Simulation summary

[HSE06 hybrid DFT] K3H2F (I4/mmm): energy of formation = -1.07 eV/atom
[HSE06 hybrid DFT] SrTi2Pt2 (I4/mmm) (remark: doubtful: it includes the strain energy of another functional's geometry): energy of formation = -0.81 eV/atom
[MS-B86bl] Ti3GaC2 (P63/mmc): energy of formation = -0.88 eV/atom
[RPA@r²SCAN] InTe (R-3m): energy of formation = -0.41 eV/atom; vs measured: InTe (I4/mcm): formation enthalpy = -71.2 kJ/mol (298.15 K, direct synthesis in a calorimetric bomb)
[SG4] Hf2V2CN2 (Imm2): energy of formation = -1.07 eV/atom
[DFT-LDA] TiReSSe3 (P3m1) (remark: doubtful: it includes the strain energy of another functional's geometry): energy of formation = -0.66 eV/atom
[r2SCAN meta-GGA] Cu2Co2PtNi (P4/mmm): energy of formation = 0.06 eV/atom
[SevenNet-0 (machine-learned potential)] Zn4OTe3 (P-43m): energy of formation = -0.56 eV/atom